Simulation summary

Xe in Im-3m was studied in HSE06+D3, where its a-axis lattice constant equals 5.268 Å, its density equals 2.982 g/cm3, its average nearest-neighbor distance equals 4.562 Å and its shortest Xe–X distance (X any atom) equals 4.562 Å. Measurements on Xe (solid, Fm-3m) find a density of 3.78 g/cm³ (solid, cryogenic). Within TM, RuIr<sub>2</sub>Ge in Fm-3m (remark: doubtful) is found to have a formation enthalpy of 0.31 eV per atom. ordered Hf<sub>0.5</sub>Ti<sub>0.5</sub>Ir<sub>2</sub>Zn in I-4m2 ((001) in-plane biaxial strain of -1.6%) was studied in r2SCAN, where its out-of-plane strain ε<sub>⊥</sub> for the (001) orientation equals 3.009 %. In<sub>4</sub>N<sub>2</sub>PAs in Aem2 was studied in PBEsol, where its formation enthalpy equals -0.02 eV per atom. Ag<sub>2</sub>MgCl<sub>2</sub>I<sub>2</sub> in I4/mmm (at 1.5 gigapascals) was studied in HSE06, where its a-axis lattice constant equals 4.630 Å, its density equals 4.945 g/cm3, its average nearest-neighbor distance equals 2.644 Å and its average Ag-site bond length (9 nearest neighbors) equals 3.428 Å. MgCdAgInS<sub>4</sub> in Cm (shear strain of +3.6% between the [001] and [010] directions) was studied in PBEsol, where its onset of the high-absorption region (α ≥ 10/μm) equals 2.808 eV, its spectral reflectance at 589 nm equals 21.14 %, its real refractive index (589 nm) equals 2.672, its imaginary part of the refractive index at 589 nm equals 0.265, its real refractive index (193 nm) equals 2.322 and its imaginary part of the refractive index at 193 nm equals 1.652. C40 TiSi<sub>2</sub> was studied in v2-sregTM, where its theoretical energy band gap equals 0.00 eV. When TiSi2 (Fddd) is measured, the band gap is 0 eV (a metal, no gap). SrCoGaO<sub>6</sub> in P312 was studied in PET-OMat-S (machine-learned potential), where its bulk modulus K equals 84 GPa.